Computed values

## Li2AgSbS4 (I-42m)
r²SCAN results
static dielectric constant: 7.8

## CoAlSi (P21/m), at 6 GPa
HSE06 results
lowest Γ-point phonon frequency excluding acoustic modes (imaginary reported as negative): 189.2 cm⁻¹

## Ba3Zn2P4 (C2/m)
HSE06 results
lowest Γ-point phonon frequency excluding acoustic modes (imaginary reported as negative): 47.36 cm⁻¹

## Al7P2As3Sb2 (R3m)
SevenNet-l3i5 (machine-learned potential) results
remark: without LO-TO splitting
highest Γ-point phonon frequency: 409 cm⁻¹

## ordered Hg0.5Zn0.5Se (P63mc)
PBEsol results
remark: without LO-TO splitting
highest Γ-point phonon frequency: 224 cm⁻¹

## ordered GaP0.4As0.4Sb0.2 (Imm2)
r²SCAN results
average volume per atom: 22.8 Å^3/atom

## orthorhombic BeSiN2, +0.8% biaxial strain in the (001) plane
DD-RSH-CAM results
calculated minimum vertical band gap: 7.824 eV

## Lu2O3 (Pnma), on the lattice of Y2O3
r2SCAN+D3(BJ)-ATM results
calculated minimum vertical band gap: 3.579 eV
experiment: unstrained Lu2O3 (Ia-3): band gap = 5.5 eV

## CdI2-type VI2 (P-3m1)
HSE06+D3 results
cell parameter a: 4.101 Å
lattice parameter c: 6.873 Å
calculated density: 5.054 g/cm^3
mean nearest-neighbor separation: 2.852 Å
shortest V–neighbor distance in the first coordination shell: 2.852 Å
maximum first-shell bond length around vanadium: 2.852 Å
experiment: a = 4.06 Å, density = 5.25 g/cm³ (X-ray density)

## NaYOsH6 (F-43m)
HSE06 results
remark: doubtful
harmonic average of the effective mass of holes over crystal directions: 7.580 m_e

## L12 TaRh3 (Pm-3m)
rVV10 results
formation energy from the elements: -0.59 eV/atom

## CdZn4Se4Te (Cm)
PBEsol results
harmonic average of the effective mass of holes over crystal directions: 0.197 m_e
G_VRH: 24.45 GPa
Hill Young's modulus EH: 64.37 GPa
ν (Hill average): 0.317
polycrystalline P-wave velocity: 4.054 km s⁻¹

## SrB2PtO6 (R-3), +1% biaxial strain in the (11-20) plane
r²SCAN results
average volume per atom: 11.7 Å^3/atom

## RbAg2F3 (Immm)
HISS results
calculated bandgap: 2.92 eV

## YGaCO (R-3m)
r²SCAN results
lowest Γ-point phonon frequency excluding acoustic modes (imaginary reported as negative): 92.00 cm⁻¹
mean electronic dielectric constant ε∞: 7.543
zero-frequency electronic refractive index (directional average): 2.747
double refraction (ne − no): -0.439

## K2SrIn (P4/mmm)
HSE06 results
formation energy from the elements: 0.14 eV/atom

## Y3Ag2Al (P4/mmm)
SevenNet-l3i5 (machine-learned potential) results
K0: 68 GPa

## Ba2RuGaO6 (Fm-3m)
LDA results
remark: not the ground state
net magnetic moment μ: 0.24 μB/atom

## CsRb2LuI6 (R3)
PBEsol results
K0: 10 GPa

## Ba2LiCu (P4/mmm)
PBEsol results
remark: without LO-TO splitting
highest Γ-point phonon frequency: 217 cm⁻¹

## ordered Ge0.25Si0.75 (Pmma)
PBEsol on HSE06 bands+SOC results
remark: doubtful
electron mobility (directional average, 300 K): 962.7 cm2/V·s
longitudinal electron mobility (parallel to stress, 300 K): 1482 cm2/V·s
electron mobility μe at 300 K averaged over directions normal to the stress axis: 703.0 cm2/V·s
directionally averaged hole mobility at 300 K: 1437 cm2/V·s
μh along the stress axis at 300 K: 2449 cm2/V·s
mean transverse hole mobility μh (⊥ loading axis, T = 300 K): 931.1 cm2/V·s

## monoclinic Ga2S3 (Cc), -0.5% uniaxial strain along [010]
PET-OMat-S (machine-learned potential) results
remark: without LO-TO splitting
highest Γ-point phonon frequency: 388 cm⁻¹
experiment: unstrained Ga2S3 (Cc): highest zone-centre phonon = 411 cm⁻¹ (powder, infrared spectroscopy)

## Cd3Zn4S7 (R3m)
PBEsol results
lowest Γ-point phonon frequency excluding acoustic modes (imaginary reported as negative): 26.43 cm⁻¹

## ordered Mg0.4Zn0.6Se0.8Te0.2 (Imm2)
TPSSh results
calculated bandgap: 2.11 eV